Computed values

crystal; space group; case; experiment; functional; remark; maximum zone-center phonon frequency (no LO-TO splitting) [cm-1]
Ag2PtPd5; P2/m; -; -; DFT-PBEsol; without LO-TO splitting; 224
α-TeO2; P41212; -3% biaxial strain in the (110) plane; unstrained TeO2 (P43212): highest zone-centre phonon = 786 cm⁻¹ (single crystal, 85 K, Raman scattering); DFT-PBEsol; without LO-TO splitting; 721
ordered In0.25Al0.75As0.5Sb0.5; R3m; -; -; DFT-HSE06; without LO-TO splitting; 368
MgRbCl3; Pm-3m; -0.5% equibiaxial strain in (110); -; r2SCAN+D4; without LO-TO splitting; 287
C3BrN; P21/m; using the C3ClN cell parameters; -; r2SCAN+D3(BJ); "doubtful: it relaxed to a cell whose proportions differ from the given one's by over 8%; without LO-TO splitting"; 2316
SnPd2Ca; R-3m; +4.5% axial strain along [1-100] at fixed cross-section; -; DFT-HSE06; without LO-TO splitting; 212
W5V3; Im-3m; -; -; HSE12; without LO-TO splitting; 311
RuNb5; P4/mmm; -; -; PET-MAD-S 1.6 (machine-learned potential); without LO-TO splitting; 215
ZrPd3Au2; Cmmm; -; -; SevenNet-l3i5 (machine-learned potential); without LO-TO splitting; 167
AsF3; Ama2; -; -; BEEF-vdW; without LO-TO splitting; 643
AuNbTi; P4/nmm; +0.8% uniaxial strain parallel to [100]; -; DFT-r2SCAN; without LO-TO splitting; 245
AgSbO2; C2/c; -; -; r2SCAN+D4; without LO-TO splitting; 633
LuP2O4Cl; P4/mmm; -; -; MACE-MPA-0 (machine-learned potential); without LO-TO splitting; 511
TiCu3; Pm-3m; -; -; DFT-PBEsol; without LO-TO splitting; 238
AlLiS2; P63/mmc; -; -; r2SCAN+D4; without LO-TO splitting; 682
SiSbH; P3m1; -; -; SevenNet-0+D3(BJ) (machine-learned potential); without LO-TO splitting; 2127
ordered In0.8Ga0.2P; I-4; -1.5% uniaxial strain parallel to [100]; -; DFT-PBEsol; without LO-TO splitting; 354
RbSr3ZnPAs2; Pmm2; -; -; DFT-PBEsol; without LO-TO splitting; 235
ordered In0.75Ga0.25S; R3m; using the In3GaSe4 cell parameters; -; MACE-MPA-0+D3(BJ) (machine-learned potential); without LO-TO splitting; 280
Pt2MnMgSr; I-4m2; -; -; DFT-PBEsol; "not the ground state; without LO-TO splitting"; 284
AgPtMg2; Fm-3m; -; -; DFT-PBEsol; without LO-TO splitting; 286
GaPtTi; P63/mmc; -; -; optB88-vdW; without LO-TO splitting; 266
ZrY2N3; P-3m1; under 12 GPa pressure; -; DFT-r2SCAN; without LO-TO splitting; 546
ordered Sn0.25Si0.75; P-3m1; under 1.5 GPa pressure; -; DFT-r2SCAN; without LO-TO splitting; 492
V4CN3; Cmm2; -; -; DFT-PBEsol; without LO-TO splitting; 690
NaMgAu2In2; P-3m1; -; -; DFT-r2SCAN; without LO-TO splitting; 223
AuNa3O; Pm-3m; -; -; SevenNet-0 (machine-learned potential); without LO-TO splitting; 329
GaBiO2S; P4mm; -; -; DFT-r2SCAN; without LO-TO splitting; 519
MgHgSi2Sb4; I-4; -; -; PET-MAD-S 1.6 (machine-learned potential); without LO-TO splitting; 336
OsFrF6; R-3m; +2% equibiaxial strain in (10-10), other strain components zero; -; DFT-HSE06; without LO-TO splitting; 690
Mg3Cd2HgS6; P3m1; -; -; DFT-HSE06; without LO-TO splitting; 393
Bi2SiO5; Cmc21; -1.5% biaxial strain in the (100) plane, other dimensions held; -; DFT-PBEsol; without LO-TO splitting; 1017